BiVO4 [P4/nbm]
functional: DFT-PBE
D_calc: 6.89 g cm⁻³
decomposition energy (negative if stable): 77 meV per atom
E_coh per atom: 5.30 eV/atom
measured: BiVO4 (pucherite, Pbcn): density 6.63 g/cm³ (calculated from unit cell, X-ray)

PbRuO3 [Fd-3m]
functional: r²SCAN+rVV10
maximum local magnetic moment: 1.10 μB
μ_0M_s: 0.00 T
absolute DOS spin polarization at EF: 0.0 %
energy gain of the FM state over the most stable alternative spin configuration: -111 meV per magnetic atom

La3IrI3 [I4132]
functional: r²SCAN+rVV10
D_calc: 6.64 g cm⁻³
E_coh per atom: 4.95 eV/atom

GdScS3 [Pnma]
functional: DFT-PBE
net magnetic moment μ: 0.00 Bohr magnetons per atom

silver fluorosilicate (Ag2SiF6) [Fm-3m]
functional: hybrid DFT (HSE06)
calculated band gap: 4.63 eV

VMnB [Cmcm]
functional: DFT-PBE
maximum local magnetic moment: 0.76 μB
μ_0M_s: 0.00 T
absolute DOS spin polarization at EF: 0.0 %
energy gain of the FM state over the most stable alternative spin configuration: -1.3 meV per magnetic atom

Cs4Fe2O3Te2 [P-3m1]
functional: hybrid DFT (HSE06)
calculated band gap: 3.06 eV

bismuth zinc titanate (Bi2ZnTiO6) [P1]
functional: r²SCAN+rVV10
heat of formation: -2.02 eV/atom

Fe2O(PO4) [C2/c]
functional: hybrid DFT (HSE06)
average volume per atom: 11.2 Å³ per atom
measured: volume 11.10 Å³/atom (diffraction)

huntite-type terbium aluminum borate
functional: DFT-PBE
remark: 4f moments left out
net magnetic moment μ: 0.00 Bohr magnetons per atom

NaEuTi2O6 [Pmc21]
functional: DFT (r2SCAN)
D_calc: 5.42 g cm⁻³
decomposition energy (negative if stable): -18 meV per atom
E_coh per atom: 6.14 eV/atom

TaNi2Os [Pmmn]
functional: DFT (r2SCAN)
average volume per atom: 13.0 Å³ per atom

zincochromite (zinc chromite)
functional: DFT (r2SCAN)
D_calc: 5.39 g cm⁻³
decomposition energy (negative if stable): -57 meV per atom
E_coh per atom: 5.11 eV/atom
measured: density 5290 kg/m³

NaEuCu2F8 [I422]
functional: DFT (r2SCAN)
heat of formation: -2.77 eV/atom

Hf11Ge5O32 [P-4]
functional: hybrid DFT (HSE06)
heat of formation: -3.02 eV/atom

NiUN2Br2 [Pmma]
functional: the learned potential PET-OMATPES, at its own relaxed structure and not DFT's
equilibrium volume predicted by a machine-learned interatomic potential: 19.41 Å³ per atom
formation energy from a machine learning potential at its own optimized geometries: -0.921 eV/atom
formation energy with respect to competing phases, with relaxations and energies from the same ML interatomic potential: 229 meV per atom

LiBaSb [P63/mmc]
functional: DFT (r2SCAN)
modulus of rigidity (G): 25.3 GPa
modulus of elasticity in tension: 60 GPa

cobalt(III) fluoride (CoF3) [P1]
functional: r²SCAN+U
net magnetic moment μ: 0.00 Bohr magnetons per atom

Cs2BaBr4 [Cc]
functional: r²SCAN+rVV10
average volume per atom: 38.4 Å³ per atom

VFe5Si2 [P4/mmm]
functional: DFT-PBE
D_calc: 7.31 g cm⁻³
decomposition energy (negative if stable): -10 meV per atom
E_coh per atom: 5.30 eV/atom
density of states at the Fermi level: 0.36 per eV per atom

Ba2CrRuO6 [R-3m], transition: Curie
functional: PBE force theorem
θCW (magnetic force theorem): -666 K
magnon bandwidth from the magnetic force theorem: 224 meV

Ba2OIBr [Ima2]
functional: hybrid DFT (HSE06)
calculated Eg^dir: 4.46 eV

CrAt3 [R-3]
functional: r²SCAN+rVV10
maximum local magnetic moment: 3.23 μB
μ_0M_s: 0.24 T
energy gain of the FM state over the most stable alternative spin configuration: 9 meV per magnetic atom

Ag2AuIn4Sn2 [I4/mmm]
functional: DFT (r2SCAN)
compression modulus: 62 GPa

TiTa3Tc [I4mm]
functional: r²SCAN+rVV10
heat of formation: -0.19 eV/atom

Li6CaPb2 [P-3m1]
functional: DFT (r2SCAN)
D_calc: 4.59 g cm⁻³
decomposition energy (negative if stable): 12 meV per atom
E_coh per atom: 2.32 eV/atom
density of states at the Fermi level: 0.08 per eV per atom

KCuZrS3 [Cmcm]
functional: DFT-PBE
average volume per atom: 22.1 Å³ per atom

L10 CoPt [P4/mmm]
functional: DFT (r2SCAN)
net magnetic moment μ: 1.23 Bohr magnetons per atom
measured: net moment 1.2 μB/atom

Rb3Au3P2 [R-3m]
functional: DFT-PBE
average volume per atom: 30.9 Å³ per atom

CeY2Si2 [P4/mbm]
functional: DFT-PBE
net magnetic moment μ: 0.22 Bohr magnetons per atom

CrNiAs [P-62m], no spin
functional: DFT-PBE
heat of formation: -0.09 eV/atom

MgMnCl4 [P2/m]
functional: r²SCAN+U
average volume per atom: 23.8 Å³ per atom